crystal; space group; lab value; functional; remark; energy of formation [eV/atom]
NiPt; R-3m; NiPt (P4/mmm): formation enthalpy = -19 kJ/mol (298 K, calorimetry); revTPSS; doubtful: it includes the strain energy of another functional's geometry; -0.04
CHf2N2Zr; P3m1; -; TPSS; doubtful: it includes the strain energy of another functional's geometry; -1.64
Al2AsN; Pm; -; DFT (PBEsol); -; -0.61
As7GaIn6; R3m; -; SCAN; doubtful: it includes the strain energy of another functional's geometry; -0.31
C3GeSi3Sn; Pm; -; DFT (PBE); -; 0.33
AgMo; R-3m; -; DFT (PBE); -; 0.50
YZn2; Fd-3m; YZn2 (Imma): formation enthalpy = -143.8 kJ/mol (powder, 298 K, zinc vapour pressure by dew point); r2SCAN meta-GGA; -; -0.39
C2NiO6Sr; R-3m; -; PBE+U; -; -2.12
Co4MoTi; R-3m; -; DFT (PBEsol); -; -0.17
GeNbSi9W4; I4mm; -; vdW-DF-cx; doubtful: it includes the strain energy of another functional's geometry; -0.35
FeIrMnNi5; Pmm2; -; PET-OMat-S (machine-learned potential); -; -0.10
PtSe4Sn; P2/m; -; SevenNet-0 (machine-learned potential); doubtful: it includes the strain energy of another functional's geometry; -0.33
SnGeSiO6; P2; -; r2SCAN meta-GGA; doubtful: it includes the strain energy of another functional's geometry; -2.04
Ag2BiNaTe4; I-42m; -; r2SCAN meta-GGA; doubtful: it includes the strain energy of another functional's geometry; -0.20
AlGaO3; R32; -; DFT (PBE); -; -2.40
GaIn2P3; Imm2; -; PET-MAD-S 1.6 (machine-learned potential); -; -0.41